Simulation summary

In2PSb (space group R3m, no. 160), +0.8% equibiaxial strain in (11-20); PET-OMAD-S (machine-learned potential); atomic volume: 30.1 Å^3/atom
cubic strontium hafnate, under 2 GPa; DFT (PBE); CBM effective mass: 0.48 m₀
skutterudite CeRu4P12; r2SCAN meta-GGA; computed direct gap Eg,dir: 0.356 eV; vs lab value: optical gap 0.2 eV (filled skutterudite, optical)
AgCuAl3 (space group Cm), +1.6% uniaxial strain along [100]; r2SCAN meta-GGA; computed VBM–CBM gap: 0.00 eV
Fe2Pt3MnNi2 (space group Pmm2, no. 25); SevenNet-0 (machine-learned potential) (remark: not the ground state); polycrystalline shear modulus in the Voigt-Reuss-Hill approximation: 42.96 GPa; aggregate Young's modulus Y (VRH): 115.3 GPa; ν_VRH: 0.341; longitudinal sound speed in the polycrystalline material: 3.620 km/s; speed of sound (shear waves, polycrystal): 1.777 km/s; Debye temperature from elastic wave velocities: 251.0 K
Sr2HfPbO6 (space group Fm-3m); DFT (PBE); CBM effective mass: 0.31 m₀
Zn5HgSe6 (space group P3m1, no. 156); Stillinger-Weber (force field); C44: 22.01 GPa
Ru7Co (space group Im-3m); PET-OMat-S (machine-learned potential); lowest optical phonon frequency at Γ (imaginary shown as negative): -251.2 cm-1
RhCu3 (space group Cmme, no. 67); DFT (PBE); electronic DOS in a window of about ±0.2 eV centered on the Fermi energy: 0.709 states/eV per atom
CuBiF4 (space group Cmmm, no. 65); r2SCAN meta-GGA (remark: doubtful: the gap is so narrow that the bands may be crossed or inverted); computed direct gap Eg,dir: 0.234 eV
ZnMnS2 (space group P3m1, no. 156); DFT (PBEsol); max. atomic spin moment ms: 4.309 Bohr magnetons
ZrMoS4 (space group P-6m2, no. 187); DFT-LDA (remark: doubtful); electronic DOS in a window of about ±0.2 eV centered on the Fermi energy: 0.183 states/eV per atom
SrAg2Si2 (space group I4/mmm); DFT (PBE); formation energy: -0.30 eV atom⁻¹
Na6TiCr2F18 (space group P321, no. 150); PBE+U; max. atomic spin moment ms: 2.000 Bohr magnetons
CdMgSSe (space group P3m1, no. 156), under uniaxial strain of +1.5% in the [1-100] direction, other dimensions fixed; DFT-LDA; CBM effective mass: 0.14 m₀
GeSi3 (space group P-6m2), +1.5% biaxial strain in the (11-20) plane; DFT (PBE); computed direct gap Eg,dir: 0.658 eV
YAgOS (space group I-4m2, no. 119), under 4 GPa; DFT (PBE) (remark: without LO-TO splitting); highest optical phonon frequency at Γ: 401 cm-1
ErMnSi2 (space group Immm, no. 71); DFT (PBE); a: 5.249 Å; cell parameter along the b axis: 8.062 Å; unit-cell parameter c: 18.08 Å
Ge3Si2C (space group P3m1, no. 156), -1.5% equibiaxial strain in (0001); DFT (PBE); a: 3.698 Å; unit-cell parameter c: 9.344 Å; calculated density: 4.292 g/cm3; nearest-neighbor distance averaged over all atoms: 2.201 Å; minimum first-shell coordination distance d_min of Ge: 2.007 Å; maximum first-shell Ge–neighbour separation r_max: 2.443 Å
tantala (space group Cmmm, no. 65), -3.6% equibiaxial strain in (001); DFT-LDA; atomic volume: 12.5 Å^3/atom; vs lab value: unstrained Ta2O5 (Pmmm): volume 12.73 Å³/atom (diffraction)
GeSi5C6 (space group P31m, no. 157), +1% equibiaxial strain in (10-10); HSE06 hybrid DFT; computed VBM–CBM gap: 3.20 eV
Al2TeSe (space group R3m, no. 160); r²SCAN+rVV10; atomic volume: 28.1 Å^3/atom
NbRuRhCo (space group Pmmm), +4.5% biaxial strain in the (001) plane, other dimensions held; DFT-LDA; computed VBM–CBM gap: 0.00 eV
stishovite (silica) (space group P42/mnm, no. 136), shear strain of +2.4% between the [001] and [100] directions; DFT (PBE); lowest optical phonon frequency at Γ (imaginary shown as negative): 222.7 cm-1; average ε∞: 3.470; vs lab value: unstrained SiO2 (amorphous): electronic permittivity 2.13
niobium diarsenide (space group I4/mmm, no. 139); DFT-LDA; calculated density: 8.344 g/cm3; nearest-neighbor distance averaged over all atoms: 2.736 Å; a: 3.384 Å; unit-cell parameter c: 8.438 Å; mean bond length between the As site and its 10 nearest neighbours: 2.788 Å; vs lab value: NbAs2 (monoclinic, C2/m): density 7.41 g/cm³
AlGaF6 (space group R-3, no. 148), +0.75% equibiaxial strain in (0001); DFT (PBE); lowest optical phonon frequency at Γ (imaginary shown as negative): 96.65 cm-1; average ε∞: 2.095; mean long-wavelength refractive index: 1.448; birefringence n∥ − n⊥ relative to the optic axis: 0.002
Sc3YIn2Al3N9 (space group P31m); DFT (PBEsol); a: 5.421 Å; unit-cell parameter c: 7.693 Å; calculated density: 5.601 g/cm3; nearest-neighbor distance averaged over all atoms: 2.152 Å
Cd6SeSTe4 (space group P3, no. 143), +2.4% axial strain in the [1-100] direction; Stillinger-Weber (force field); atomic volume: 31.5 Å^3/atom
GeSn5N8 (space group I-4, no. 82); DFT (PBE); atomic volume: 14.7 Å^3/atom
boron nitride (space group Fm-3m, no. 225); rev-vdW-DF2; computed VBM–CBM gap: 1.21 eV; vs lab value: BN (P63/mmc): optical gap 5.96 eV (deep-UV photoluminescence)
ZnSnO3 (space group R32); DFT-LDA; orientationally averaged effective hole mass (harmonic average): 1.780 m₀
karrooite (magnesium dititanate), -2% equibiaxial strain in (100); PET-OMAD-S (machine-learned potential); elastic strain energy: 7.790 meV/atom; mean in-plane stress σ∥ (positive = tensile): -5.562 GPa